Calculated properties

## MnZn (Fd3̄m)
r2SCAN results
mean atomic volume: 13.9 Å³/atom
lab value: MnZn (Pm-3m): volume = 14.47 Å³/atom (diffraction)

## Hf₂CoIn (Fm3̄m)
r2SCAN+rVV10 results
mean atomic volume: 18.6 Å³/atom

## Er₃OS₂F₃ (Cc)
r2SCAN results
mean atomic volume: 15.0 Å³/atom

## AlN
r2SCAN results
mean atomic volume: 10.4 Å³/atom
lab value: volume = 10.43 Å³/atom (diffraction)

## Li4FeNbW2O12 (P1)
r2SCAN+U results
mean atomic volume: 10.2 Å³/atom

## Hg₁₆Be₁₆Te₃₁Se (C2)
HSEsol results
mean atomic volume: 26.9 Å³/atom

## orthorhombic perovskite LaCrO₃
r2SCAN+rVV10 results
mean atomic volume: 11.6 Å³/atom
lab value: volume = 11.77 Å³/atom (diffraction)

## ScHf5N6 (R-3m)
r2SCAN results
mean atomic volume: 11.6 Å³/atom

## Ba₁₆Zr₇WO₃₂ (P4/mmm)
r2SCAN0 results
mean atomic volume: 16.6 Å³/atom

## SnIrSe (Pbca)
r2SCAN results
mean atomic volume: 20.2 Å³/atom

## La₃Pd₂Cu₃ (Cmcm)
r2SCAN results
mean atomic volume: 22.6 Å³/atom

## YAu₃Zn₂ (P6₃/mmc)
r2SCAN results
mean atomic volume: 18.5 Å³/atom

## Sc2Mg2Zr (I4/mmm)
r2SCAN results
mean atomic volume: 23.3 Å³/atom

## YCl (R3̄m)
r2SCAN+D4 results
mean atomic volume: 28.1 Å³/atom

## La4Zn2O (Fd-3m)
r2SCAN+rVV10 results
mean atomic volume: 24.8 Å³/atom

## Ca₂Ga₂Se₂S₃ (P3̄m1)
r2SCAN+rVV10 results
mean atomic volume: 24.0 Å³/atom

## In₃Mo₁₅Se₁₉ (P2₁/m)
r2SCAN results
mean atomic volume: 22.6 Å³/atom

## Ca3In2O6 (Pbam)
r2SCAN results
mean atomic volume: 13.3 Å³/atom

## La₃SbN₂ (Pmmn)
r2SCAN results
mean atomic volume: 24.6 Å³/atom

## SnGeTe₂ (R3m), spin-unpolarized
r2SCAN results
mean atomic volume: 30.5 Å³/atom

## Ti7Sn3O20 (Cmmm)
r2SCAN results
mean atomic volume: 10.9 Å³/atom

## Sc₂Se₂S (C2/m)
r2SCAN+rVV10 results
mean atomic volume: 22.8 Å³/atom

## rock salt MgSe
B3LYP results
mean atomic volume: 21.1 Å³/atom

## Pd₄S (P4̄2₁c)
r2SCAN+rVV10 results
mean atomic volume: 14.7 Å³/atom